Simulation summary

Sc4Ga2Ge3O15 [Cc, No. 9] / MACE-MPA-0 (machine-learned potential) / average volume per atom: 12.5 Å3/atom
Mg2ZnTe3 [Cc] / r2SCAN / average volume per atom: 32.0 Å3/atom
Ag2S3 [Fdd2, No. 43] / PET-OMat-S (machine-learned potential) (remark: doubtful: it relaxed to a cell whose proportions differ from the given one's by over 8%) / average volume per atom: 25.5 Å3/atom
InGa3PAs3 [R3m, No. 160] / HSE06 / average volume per atom: 23.6 Å3/atom
LiBaBi [P4/nmm] / PBEsol / average volume per atom: 31.5 Å3/atom
TlBr [P63/mmc, No. 194] / PBEsol / average volume per atom: 35.1 Å3/atom; vs lab value: TlBr (Pm-3m): volume = 31.52 Å³/atom (diffraction)
SbAsP6 [R3, No. 146] / HSE06 / average volume per atom: 21.6 Å3/atom
Na2ScSbSe2S2 [P2/m, No. 10] / vdW-DF / average volume per atom: 24.6 Å3/atom
Sc2RuSn [P4/mmm] / r²SCAN+SOC / average volume per atom: 19.5 Å3/atom
Ti4CuAg11 [Pm-3m] / r2SCAN / average volume per atom: 16.6 Å3/atom
SrMgGa4 [P-6m2, No. 187] / r²SCAN+D3(BJ) / average volume per atom: 20.7 Å3/atom
Hf3ZnGa3 [C2/m, No. 12] / PET-OMat-S (machine-learned potential) / average volume per atom: 18.1 Å3/atom